Na3AuO2 (P42/mnm): theory against experiment

### Lattice constant a
| source | value | notes |
|---|---|---|
| hybrid DFT (HSE06) | 9.707 Å | calculated |
| measured | 9.705 Å | diffraction |

### Volume
| source | value | notes |
|---|---|---|
| r2SCAN+D3(BJ)-ATM | 17.45 Å³/atom | calculated |
| DFT (r2SCAN) | 17.73 Å³/atom | calculated |
| DFT (PBEsol) | 17.82 Å³/atom | calculated |
| the RPA on the volume (on PBEsol's orbitals) | 17.98 Å³/atom | calculated |
| hybrid DFT (HSE06) | 17.96 Å³/atom | calculated |
| MACE-MPA-0 (machine-learned potential) | 18.27 Å³/atom | calculated |
| measured | 17.97 Å³/atom | diffraction |

### Lattice constant c
| source | value | notes |
|---|---|---|
| hybrid DFT (HSE06) | 4.574 Å | calculated |
| measured | 4.578 Å | diffraction |